First-principles data

formula  space group  system  method  remark  result  expt.
RhSbTe  P2_13, No. 198  -  r2SCAN+rVV10  -  V/N 22.1 Å^3/atom  -
Sc2Co5B4  Pbam, No. 55  (100) slab  DFT (r2SCAN)  on (100), next to B and Co  adsorption energy ΔE_ads of H2 dissociated into neighboring fragments, calculated with r2SCAN -0.86 eV  -
Sc4ZrN5  Immm, No. 71  (105) slab  DFT (r2SCAN)  -  surface energy 1.43 J/m^2  -
Cd3Zn12MnSe16  I-43m  -  DFT (r2SCAN)  -  E_f -0.83 eV/atom  -
TaBeB  P-6m2, No. 187  -  DFT (r2SCAN)  -  crystallographic density Dx 11.26 g/cm^3; formation energy ΔEcp relative to the most competing phases -82 meV/atom; cohesive energy Ec 6.71 eV/atom; DOS(EF) 0.06 per eV per atom  -
beta-Zn2V2O7  C2/m  -  r2SCAN+U  -  surface oxygen vacancy formation energy 2.71 eV  -
RhPdPb4  I422  -  DFT-PBEsol  -  K0 88 GPa  -
V6IrAs  Pm-3, No. 200  -  DFT (r2SCAN)  -  computed band gap Eg 0.00 eV  -
PaPt2Al  P6_3/mmc, No. 194  (11-20) slab  DFT (r2SCAN)  -  surface energy 1.80 J/m^2  -
ZrS5  Cmcm, No. 63  -  rev-vdW-DF2  -  interlayer sliding barrier 3.50 meV/Å²; interlayer slip barrier (harder-to-shear interface if there are two) 3.50 meV/Å²  -
Cu3ZrSe3  R-3, No. 148  -  r2SCAN+rVV10  -  E_f -0.57 eV/atom  -
CdAl4As4Se  R3m, No. 160  -  DFT (r2SCAN)  -  V/N 23.9 Å^3/atom  -
LaAsS  Pnma, No. 62  -  a fit to the RPA's screening (on r2SCAN's bands)  -  reciprocal screening length 1.28 Å⁻¹  -
orthorhombic calcium titanium trioxide  -  -  r2SCANh  -  computed minimum direct energy gap 3.68 eV; crystallographic density Dx 4.08 g/cm^3; formation energy ΔEcp relative to the most competing phases -33 meV/atom  smallest direct gap 3.5 eV (orthorhombic perovskite, Gamma-Gamma, approximate), density 4.1 g/cm³ (293 K)
Ti2Ta2Ni2C  I-4m2, No. 119  -  DFT (r2SCAN)  -  crystallographic density Dx 10.30 g/cm^3; formation energy ΔEcp relative to the most competing phases 14 meV/atom; cohesive energy Ec 6.54 eV/atom; DOS(EF) 0.80 per eV per atom  -
Hf24CrSi15  Imm2  (011) surface  DFT (r2SCAN)  -  surface energy 2.13 J/m^2  -
1T'-tantalum(IV) telluride  C2/m, No. 12  -  r2SCAN+rVV10  -  V/N 26.7 Å^3/atom  volume 26.32 Å³/atom (diffraction)
GeW7Si16O48  C2, No. 5  -  r2SCAN+U  -  E_f -2.65 eV/atom  -
Pd6Ag3Ge  C2/m, No. 12  -  DFT (r2SCAN)  -  magnetic moment 0.00 Bohr magnetons per atom  -
Hf5Si3N  P6_3/mcm, No. 193  -  DFT (r2SCAN)  -  crystallographic density Dx 11.30 g/cm^3; formation energy ΔEcp relative to the most competing phases -15 meV/atom; cohesive energy Ec 6.72 eV/atom; DOS(EF) 0.30 per eV per atom  -
α-zinc molybdenum oxide  -  -  an optimally tuned hybrid (PBE-based, with a spin-orbit correction)  -  computed Eg,dir − Eg,fund (OT hybrid functional) 0.06 eV  -
orthorhombic AgTaO3  Cmcm  -  HSE06 with spin-orbit coupling where it matters, at 300 K  -  m*_DOS,e (HSE06) 0.99 m_e  -
FeSn4  Cmme  -  DFT (r2SCAN)  -  magnetic moment 0.00 Bohr magnetons per atom  -
SrZr(BO3)2  R-3  -  r2SCAN+rVV10  -  magnetic moment 0.00 Bohr magnetons per atom  -